First-principles data

paraelectric hexagonal YMnO3 (P63/mmc) was studied in SevenNet-l3i5 (machine-learned potential), where its volume equals 13.0 Å³ per atom. When YMnO3 (P63cm) is measured, the volume is 12.41 Å³/atom (293 K, diffraction).
ZrHf2C3 (Fmmm) was studied in DFT-LDA, where its density of states within about 0.4 eV of the Fermi level equals 0.146 states/eV per atom.
Within PET-OMAD-S (machine-learned potential), Cd6SnSeTe6 (Cm) (remark: doubtful) is found to have a lowest optical phonon at the zone centre (negative if imaginary) of 18.33 cm⁻¹.
marcasite-type RuAs2 (Pnnm) (+0.75% [010] uniaxial strain) was studied in GGA-PBEsol, where its longest distance from Ru to its first shell of neighbours equals 2.470 Å and its mean transverse strain equals -0.139 %.
Within r²SCAN, MgSiP2O8 (Amm2) is found to have a lattice constant a of 5.687 Å, a lattice constant b of 6.159 Å, a lattice constant c of 6.928 Å, a density of 3.317 g/cm³ and a mean distance to the nearest neighbour of 1.581 Å.
SiWSe5 (I4mm) was studied in r²SCAN, where its calculated band gap equals 0.00 eV.
ordered W0.75Mo0.25O3 (P4mm) was studied in GGA-PBEsol (remark: doubtful), where its mean electron effective mass equals 0.23 electron masses.
Within HSE06@PBE, ordered In0.5Ga0.5N (P-4m2) (-0.5% isotropic strain within the (001) plane) is found to have a calculated band gap of 1.36 eV. When In0.5Ga0.5N (alloy, wurtzite, P63mc) is measured, the band gap is 1.75 eV (film, 295 K, optical absorption).
Within GGA-PBEsol, ordered CsCdCl1.5Br1.5 (Pmm2) is found to have a formation energy of -1.46 eV per atom.
Within MACE-MPA-0 (machine-learned potential), ordered W0.4Mo0.6N (P-6m2) is found to have a lowest optical phonon at the zone centre (negative if imaginary) of 85.17 cm⁻¹.
ordered Sn0.5Si0.5C2 (P3m1) was studied in MACE-MPA-0 (machine-learned potential), where its lowest optical phonon at the zone centre (negative if imaginary) equals 19.05 cm⁻¹.
Within PBE+D3(BJ), GaCuBr4 (C2/m) (uniaxially strained by +1% along [010], zero transverse strain) is found to have an energy relative to the unstrained cell of 0.292 meV/atom.